First-principles data

[r2SCAN meta-GGA] Ba2MgB6O12 (R-3): formation energy = -2.9 eV/atom
[r2SCAN meta-GGA] NiP2 (Pnnm), no spin: formation energy = -0.4 eV/atom; vs experiment: NiP2 (C2/c): formation enthalpy -129.3 kJ/mol, or -0.4467 eV/atom (298 K, relative to white phosphorus)
[r2SCAN meta-GGA] TmPtSn (P-62m, #189): formation energy = -1.2 eV/atom
[DFT (PBE)] Ba3Al5 (P63/mmc, #194): formation energy = -0.2 eV/atom
[r2SCAN meta-GGA] BaSm2PdO5 (P4/mbm, #127): formation energy = -2.9 eV/atom
[r2SCAN meta-GGA] Re2Pd2Ag (I4/mmm, #139): formation energy = 0.0 eV/atom
[r2SCAN+rVV10] antiperovskite La3AlC: formation energy = -0.3 eV/atom
[r2SCAN meta-GGA] NaMg4V3O12 (I-42d, #122): formation energy = -2.8 eV/atom
[r2SCAN meta-GGA] L12 Pt3Sn (Pm-3m): formation energy = -0.4 eV/atom; vs experiment: formation enthalpy -0.52 eV per atom (give or take 0.022, at 298 K, by direct calorimetry)
[r2SCAN meta-GGA] HfTiGe2S2 (P4/nmm): formation energy = -1.1 eV/atom
[r2SCAN meta-GGA] TlY2F7 (Pmmn, #59): formation energy = -3.9 eV/atom
[r2SCAN meta-GGA] TlNbO4 (P2/c): formation energy = -2.0 eV/atom
[r2SCAN meta-GGA] Ba4Ta3O8N2 (I4/mmm, #139): formation energy = -2.8 eV/atom
[DFT (PBE)] BaNi2Ge2 (I4/mmm, #139): formation energy = -0.5 eV/atom
[r2SCAN meta-GGA] BePtF6 (R-3, #148): formation energy = -2.2 eV/atom
[r2SCAN meta-GGA] Pd5TlP (P4/mmm, #123): formation energy = -0.5 eV/atom
[r2SCAN meta-GGA] ThPt6B2 (C2/m, #12): formation energy = -0.7 eV/atom
[r2SCAN+rVV10] Zr2TlN (P63/mmc): formation energy = -1.2 eV/atom
[BEEF-vdW] Gd2BiO4Cl (P4mm): formation energy = -2.7 eV/atom
[r2SCAN+rVV10] α-caesium tetraiodocadmate (P21/m, #11): formation energy = -1.4 eV/atom
[r2SCAN+rVV10] LaSbSe (I4/mmm, #139): formation energy = -1.8 eV/atom
[r2SCAN meta-GGA] Ba3In2O5Cl2 (I4/mmm, #139): formation energy = -2.5 eV/atom
[r2SCAN meta-GGA] BaLaGaO4 (P212121, #19): formation energy = -3.0 eV/atom
[r2SCAN meta-GGA] ScNi2Ge2Si (I4/mmm, #139): formation energy = -0.6 eV/atom